Simulation summary

| Compound | Space group | Case | Functional | Result | experimental value |
|---|---|---|---|---|---|
| MnCr2GeS6 | R3 | R3 chemical order, 75% hetero-pairs | r²SCAN | unit cell dimension a 6.126 Å; unit cell dimension c 16.50 Å; ρ 3.938 g/cc; mean nearest-neighbor separation 2.407 Å | - |
| Cd2STe | R3m | R3m chemical order, 25% hetero-pairs | HSE06 | unit cell dimension a 4.398 Å; unit cell dimension c 43.26 Å; ρ 5.288 g/cc; mean nearest-neighbor separation 2.647 Å | - |
| C6H8N2O2 | P21/c | at 1.5 GPa | r2SCAN+D3(BJ) | unit cell dimension a 3.771 Å; unit-cell edge length b 8.723 Å; unit cell dimension c 8.669 Å; ρ 1.661 g/cc; mean nearest-neighbor separation 1.161 Å; smallest first-neighbour distance of carbon 1.082 Å | C6H8N2O2 (P21/c): a = 3.997, b = 8.918, c = 8.925 Å (single crystal, 173 K, single-crystal X-ray diffraction, on the paper's own axes) |
| CdSc2SnO6 | R3 | +1% uniaxial strain along [0001] | r²SCAN | unit cell dimension a 5.420 Å; unit cell dimension c 14.71 Å; ρ 5.552 g/cc; mean nearest-neighbor separation 2.076 Å; smallest first-neighbour distance of scandium 2.057 Å; maximum distance from Sc to its first-shell neighbors 2.216 Å | - |
| SrCaPdNiAs4 | P1 | - | r²SCAN | unit cell dimension a 6.295 Å; unit-cell edge length b 6.297 Å; unit cell dimension c 8.554 Å; ρ 6.006 g/cc; mean nearest-neighbor separation 2.611 Å; smallest first-neighbour distance of calcium 3.123 Å | - |
| LiSc2BiO6 | R3 | R3 order with 75% unlike pairs | HSE06 | unit cell dimension a 5.355 Å; unit cell dimension c 14.37 Å; ρ 5.608 g/cc; mean nearest-neighbor separation 2.060 Å | - |
| VPd3 | P63/mmc | +1.5% biaxial strain parallel to (0001) | PBEsol | unit cell dimension a 5.506 Å; unit cell dimension c 4.366 Å; ρ 10.73 g/cc; mean nearest-neighbor separation 2.683 Å; smallest first-neighbour distance of palladium 2.683 Å; maximum distance from Pd to its first-shell neighbors 2.804 Å | - |
| KMg4PAs2 | P4/mmm | under an applied pressure of 2 GPa | HSE06 | unit cell dimension a 4.327 Å; unit cell dimension c 9.956 Å; ρ 2.825 g/cc; mean nearest-neighbor separation 2.722 Å; smallest first-neighbour distance of magnesium 2.573 Å; maximum distance from Mg to its first-shell neighbors 2.698 Å | - |
| TiNb6In | Amm2 | under an applied pressure of 6 GPa | r²SCAN | unit cell dimension a 3.336 Å; unit-cell edge length b 9.187 Å; unit cell dimension c 9.201 Å; ρ 8.481 g/cc; mean nearest-neighbor separation 2.789 Å; smallest first-neighbour distance of titanium 2.736 Å | - |
| CdZn2BiSb | P-3m1 | -1.5% biaxial strain parallel to (0001) | r²SCAN | unit cell dimension a 4.295 Å; unit cell dimension c 15.40 Å; ρ 7.746 g/cc; mean nearest-neighbor separation 2.799 Å; smallest first-neighbour distance of cadmium 3.070 Å; maximum distance from Cd to its first-shell neighbors 3.126 Å | - |
| CaFeCoC2 | I-4m2 | - | r²SCAN | unit cell dimension a 3.397 Å; unit cell dimension c 9.965 Å; ρ 5.165 g/cc; mean nearest-neighbor separation 2.103 Å | - |
| Ti3VCrN5 | R3m | - | PBEsol | unit cell dimension a 2.954 Å; unit cell dimension c 35.45 Å; ρ 5.887 g/cc; mean nearest-neighbor separation 2.065 Å; smallest first-neighbour distance of titanium 2.083 Å; maximum distance from Ti to its first-shell neighbors 2.102 Å | - |
| dihafnium nitride | I41/amd | under uniaxial strain of +2.4% in the [110] direction | r²SCAN | unit cell dimension a 4.477 Å; unit cell dimension c 9.324 Å; ρ 13.20 g/cc; mean nearest-neighbor separation 2.202 Å; smallest first-neighbour distance of hafnium 2.202 Å; maximum distance from Hf to its first-shell neighbors 2.242 Å | - |
| K4Au2PBi | Amm2 | - | HSE06 | unit cell dimension a 6.661 Å; unit-cell edge length b 10.34 Å; unit cell dimension c 7.623 Å; ρ 4.998 g/cc; mean nearest-neighbor separation 2.953 Å; smallest first-neighbour distance of potassium 3.422 Å | - |
| BaNiCu2 | R3m | +2% biaxial strain parallel to (0001) | r²SCAN | unit cell dimension a 4.285 Å; unit cell dimension c 15.99 Å; ρ 6.329 g/cc; mean nearest-neighbor separation 2.582 Å; smallest first-neighbour distance of barium 2.874 Å; maximum distance from Ba to its first-shell neighbors 2.939 Å | - |
| HfZrSi2C4 | P3m1 | +3% biaxial strain parallel to (0001) | r²SCAN | unit cell dimension a 3.427 Å; unit cell dimension c 10.83 Å; ρ 5.638 g/cc; mean nearest-neighbor separation 1.989 Å; smallest first-neighbour distance of zirconium 2.128 Å; maximum distance from Zr to its first-shell neighbors 2.217 Å | - |
| NbWPtCu | Pmm2 | under an applied pressure of 8 GPa | r²SCAN | unit cell dimension a 2.704 Å; unit-cell edge length b 4.435 Å; unit cell dimension c 4.867 Å; ρ 15.23 g/cc; mean nearest-neighbor separation 2.700 Å; smallest first-neighbour distance of copper 2.696 Å | - |
| Zr5N4 | R-3m | under an applied pressure of 10 GPa | r²SCAN | unit cell dimension a 3.196 Å; unit cell dimension c 39.33 Å; ρ 7.335 g/cc; mean nearest-neighbor separation 2.251 Å; smallest first-neighbour distance of nitrogen 2.227 Å; maximum distance from N to its first-shell neighbors 2.284 Å | - |
| RbIn2TiCl6 | R3 | -0.75% biaxial strain in the (0001) plane | PBEsol | unit cell dimension a 7.442 Å; unit cell dimension c 19.01 Å; ρ 3.145 g/cc; mean nearest-neighbor separation 2.612 Å; smallest first-neighbour distance of indium 3.037 Å; maximum distance from In to its first-shell neighbors 3.166 Å | - |
| InAl5P2As4 | P3m1 | under an applied pressure of 2 GPa | HSE06 | unit cell dimension a 3.978 Å; unit cell dimension c 19.55 Å; ρ 3.790 g/cc; mean nearest-neighbor separation 2.412 Å; smallest first-neighbour distance of arsenic 2.418 Å; maximum distance from As to its first-shell neighbors 2.602 Å | - |
| SnGe5Te6 | P2/m | - | r²SCAN | unit cell dimension a 7.408 Å; unit-cell edge length b 4.260 Å; unit cell dimension c 10.47 Å; ρ 6.268 g/cc; mean nearest-neighbor separation 2.991 Å; lattice angle β of the conventional cell 90.13 deg | - |
| Sr4Ga6O12S | I-43m | - | r²SCAN | unit cell dimension a 9.513 Å; ρ 3.830 g/cc; mean nearest-neighbor separation 1.991 Å | - |
| La2NiAl4Ge2 | I4/mmm | - | r²SCAN | unit cell dimension a 4.259 Å; unit cell dimension c 19.97 Å; ρ 5.409 g/cc; mean nearest-neighbor separation 2.682 Å; smallest first-neighbour distance of lanthanum 3.071 Å; maximum distance from La to its first-shell neighbors 3.243 Å | - |
| Fr2AsOF5 | I4mm | under an applied pressure of 6 GPa | HSE06 | unit cell dimension a 5.988 Å; unit cell dimension c 9.136 Å; ρ 6.407 g/cc; mean nearest-neighbor separation 2.035 Å; maximum distance from As to its first-shell neighbors 1.796 Å; volumetric strain -19.76 % | - |
| TaNb2S3Se3 | P3m1 | - | r2SCAN+D3(BJ) | unit cell dimension a 3.425 Å; unit cell dimension c 18.25 Å; ρ 6.266 g/cc; mean nearest-neighbor separation 2.512 Å | - |
| Pt2AgNiSi4 | Pm | -1.5% biaxial strain parallel to (001) | r²SCAN | unit cell dimension a 5.429 Å; unit-cell edge length b 3.497 Å; unit cell dimension c 6.135 Å; ρ 9.538 g/cc; mean nearest-neighbor separation 2.388 Å; smallest first-neighbour distance of nickel 2.372 Å | - |
| CsLiZrF6 | P312 | +3% biaxial strain in the (0001) plane | HSE06 | unit cell dimension a 5.670 Å; unit cell dimension c 6.359 Å; ρ 3.236 g/cc; mean nearest-neighbor separation 2.145 Å; smallest first-neighbour distance of lithium 2.131 Å; maximum distance from Li to its first-shell neighbors 2.131 Å | - |
| TiZr2S5Se | Cm | -1.5% biaxial strain parallel to (001) | r2SCAN+D3(BJ) | unit cell dimension a 13.07 Å; unit-cell edge length b 3.558 Å; unit cell dimension c 8.639 Å; ρ 4.017 g/cc; mean nearest-neighbor separation 2.497 Å; smallest first-neighbour distance of sulfur 2.424 Å | - |
| BaIrIn2 | Cmcm | under an applied pressure of 2 GPa | r²SCAN | unit cell dimension a 4.459 Å; unit-cell edge length b 11.30 Å; unit cell dimension c 8.018 Å; ρ 9.193 g/cc; mean nearest-neighbor separation 2.859 Å; smallest first-neighbour distance of iridium 2.793 Å | BaIrIn2 (Cmcm): a = 4.433, b = 11.513, c = 8.06 Å (diffraction, on the paper's own axes) |
| Ti2Mo2AgCu3 | P4mm | - | r²SCAN | unit cell dimension a 3.193 Å; unit cell dimension c 11.48 Å; ρ 8.321 g/cc; mean nearest-neighbor separation 2.639 Å | - |
| InSeO3F | P-1 | - | PBEsol | unit cell dimension a 4.172 Å; unit-cell edge length b 6.249 Å; unit cell dimension c 6.581 Å; ρ 5.143 g/cc; mean nearest-neighbor separation 1.853 Å | - |
| SbI5 | P-1 | under an applied pressure of 6 GPa | rev-vdW-DF2 | unit cell dimension a 6.877 Å; unit-cell edge length b 6.948 Å; unit cell dimension c 9.261 Å; ρ 6.484 g/cc; mean nearest-neighbor separation 2.897 Å; average Sb-site bond length (6 nearest neighbors) 2.952 Å | - |